## Y4RuIn3 [P4/mmm]
r2SCAN meta-GGA results
remark: the magnetic order is undecided
largest atomic moment: 0.13 μB
magnetisation: 0.02 T
size of the spin polarisation at Fermi level: 6 %
lead of parallel spins over the best other order: 4 meV per magnetic atom

## triclinic BiNiO3
r2SCAN+U results
largest atomic moment: 1.66 μB
magnetisation: 0.00 T
lead of parallel spins over the best other order: -57 meV per magnetic atom
experiment: ordered moment = 1.76 μB (for Ni, 5 K, neutron powder diffraction)

## CrPd2Cu [P4/mmm]
r2SCAN meta-GGA results
largest atomic moment: 3.45 μB
magnetisation: 0.00 T
size of the spin polarisation at Fermi level: 0.00 %
lead of parallel spins over the best other order: -48 meV per magnetic atom

## V4Ga3 [I4/mmm, #139]
r2SCAN meta-GGA results
largest atomic moment: 1.64 μB
magnetisation: 0.00 T
size of the spin polarisation at Fermi level: 0.00 %
lead of parallel spins over the best other order: -41 meV per magnetic atom

## HfCuAu [P4/nmm, #129]
r2SCAN meta-GGA results
largest atomic moment: 0.09 μB
magnetisation: 0.05 T
size of the spin polarisation at Fermi level: 19 %
lead of parallel spins over the best other order: 5 meV per magnetic atom

## Sn2MoO6 [Cmmm]
HSE06 hybrid DFT results
largest atomic moment: 1.07 μB
magnetisation: 0.00 T
lead of parallel spins over the best other order: -32 meV per magnetic atom

## MnInAlS4 [R3m]
r2SCAN+rVV10 results
largest atomic moment: 4.32 μB
magnetisation: 0.00 T
lead of parallel spins over the best other order: -13 meV per magnetic atom

## GdCdSn [P-62m, #189]
r2SCAN meta-GGA results
largest atomic moment: 7.32 μB
magnetisation: 1.17 T
size of the spin polarisation at Fermi level: 27 %
lead of parallel spins over the best other order: 50 meV per magnetic atom